First-principles data

We ran r²SCAN on TlMn2Te2 (space group I4/mmm, No. 139) and found that its V/N is 27.8 Å³/atom.

As measured, Bi2Se3 (Pnma) has a volume of 28.11 Å³/atom (diffraction). We ran r2SCAN+D3 on orthorhombic Bi2Se3 (space group Pnma) and found that its V/N is 28.4 Å³/atom.

When Ba4Co2S4I5 (space group I4/m, No. 87) is calculated with r2SCAN+rVV10, the V/N is 32.1 Å³/atom.

When PbB2O3F2 (space group P31m, No. 157) is calculated with r2SCAN+rVV10, the V/N is 10.2 Å³/atom.

We ran PBE on CdMnO3 (space group R-3, No. 148) and found that its V/N is 11.6 Å³/atom.

We ran r2SCAN+U on Ag3Cr2F12 (space group P-31m, No. 162) and found that its V/N is 21.2 Å³/atom.

Measurements on YF3 (Pnma) find a volume of 11.95 Å³/atom (diffraction). When yttrium trifluoride (YF3) (space group P31c, No. 159) is calculated with r2SCAN0, the V/N is 11.3 Å³/atom.

When Cs2NiH4 (space group I4/mmm, No. 139) is calculated with r²SCAN, the V/N is 23.1 Å³/atom.

We ran HSE06 on BeB2O4 (space group Cc, No. 9) and found that its V/N is 7.1 Å³/atom.

We ran r2SCAN+rVV10 on Li2SrAs2 (space group I4/mmm, No. 139) and found that its V/N is 20.2 Å³/atom.

We ran r²SCAN on W6OsGa (space group Pm-3, No. 200) and found that its V/N is 15.5 Å³/atom.

Measurements on Li2BeF4 (R-3) find a volume of 10.82 Å³/atom (diffraction). We ran HSEsol on Li2BeF4 (space group I-42m) and found that its V/N is 10.6 Å³/atom.

When LaCrO3 (R-3c) is measured, the volume is 11.79 Å³/atom (diffraction). When LaCrO3 (space group R-3c) is calculated with r²SCAN, the V/N is 11.7 Å³/atom.

When TlLuO2 (space group R-3m, No. 166) is calculated with r2SCAN+rVV10, the V/N is 16.0 Å³/atom.

We ran r²SCAN on Ti5GeTe2 (space group I4/mcm) and found that its V/N is 17.4 Å³/atom.

When SrIn2P2 (P63/mmc) is measured, the volume is 25.86 Å³/atom (90 K, diffraction). When SrIn2P2 (space group P6_3/mmc, No. 194) is calculated with HSE06, the V/N is 26.3 Å³/atom.

When half-Heusler LiMgP (space group F-43m, No. 216) is calculated with HSEsol, the V/N is 17.6 Å³/atom.

We ran r²SCAN on V2WSi (space group Ama2, No. 40) and found that its V/N is 13.4 Å³/atom.

We ran r²SCAN on HfMnRh2 (space group P4/mmm, No. 123) and found that its V/N is 15.8 Å³/atom.

We ran r2SCAN0 on lithium hexafluorotantalate (LiTaF6) (space group R-3, No. 148) and found that its V/N is 13.3 Å³/atom.

Experiment gives SrCrO4 (P21/c) a volume of 14.26 Å³/atom (diffraction). When strontium chromate (SrCrO4) (space group I4_1/a, No. 88) is calculated with r2SCAN+rVV10, the V/N is 13.6 Å³/atom.

When Y2RhSi2 (space group C2/m, No. 12) is calculated with r²SCAN, the V/N is 19.6 Å³/atom.

We ran PBE on KGaSe2 (space group I4/mcm, No. 140) (spin polarization neglected) and found that its V/N is 27.5 Å³/atom.

When MgSO3·5H2O (space group P1, No. 1) is calculated with r2SCAN+rVV10, the V/N is 8.7 Å³/atom.